[DFT (PBEsol)] RuCoPdSi6 [No. 156]: N(E) within ~0.2 eV of E_F = 0.345 states/eV per atom
[DFT (PBE)] Ta2MoN3 [No. 189]: N(E) within ~0.2 eV of E_F = 0.580 states/eV per atom, electron spin polarization in an energy window around E_F = 27.99 %, largest single-site spin moment (m_max) = 0.298 Bohr magnetons, directionally averaged bare plasma frequency = 4.218 eV, free-carrier plasma energy in the ab plane = 3.574 eV, intraband plasma frequency ω_p (E ∥ c) = 5.275 eV
[WC] PbGe3 [No. 115]: N(E) within ~0.2 eV of E_F = 0.120 states/eV per atom
[DFT (PBEsol)] W4RuNi [No. 166]: N(E) within ~0.2 eV of E_F = 1.007 states/eV per atom
[DFT (PBEsol)] ScTaPd6 [P4/mmm] (remark: doubtful): N(E) within ~0.2 eV of E_F = 0.221 states/eV per atom
[LAK] Li3Al2Sb2 [No. 12]: N(E) within ~0.2 eV of E_F = 0.230 states/eV per atom
[DFT-LDA] GeBiGaTe4 [No. 160], under biaxial strain of +2% in the (0001) plane (remark: doubtful): N(E) within ~0.2 eV of E_F = 0.261 states/eV per atom
[LDA (VWN)] NiAl (nickel monoaluminide) [No. 12], under biaxial strain of +1% in the (010) plane: N(E) within ~0.2 eV of E_F = 0.519 states/eV per atom
[r2SCAN meta-GGA] C49 hafnium digermanide, +1% biaxial strain in (001), no Poisson relaxation: N(E) within ~0.2 eV of E_F = 0.270 states/eV per atom, E_strain = 2.818 meV/atom, ⟨σ_∥⟩ (tension positive) = 2.667 GPa
[r2SCAN+rVV10] MnFe4Pd5 [No. 10]: N(E) within ~0.2 eV of E_F = 0.579 states/eV per atom, electron spin polarization in an energy window around E_F = -55.35 %, largest single-site spin moment (m_max) = 3.926 Bohr magnetons
[DFT (PBEsol)] NiFe [No. 166], under biaxial strain of +0.5% in the (0001) plane: N(E) within ~0.2 eV of E_F = 0.906 states/eV per atom, mean magnitude of the group velocity on the Fermi surface = 3.427 10⁵ m/s, electron spin polarization in an energy window around E_F = -49.86 %, largest single-site spin moment (m_max) = 2.405 Bohr magnetons, ⟨σ_∥⟩ (tension positive) = 2.100 GPa; vs measured: unstrained NiFe (alloy, Fm-3m): ordered moment = 2.6 μB (for Fe, neutron diffuse scattering)
[DFT (PBE)] BaTi3O6 [No. 123], pressure: 6 GPa: N(E) within ~0.2 eV of E_F = 0.366 states/eV per atom, electron spin polarization in an energy window around E_F = 54.30 %, largest single-site spin moment (m_max) = 1.014 Bohr magnetons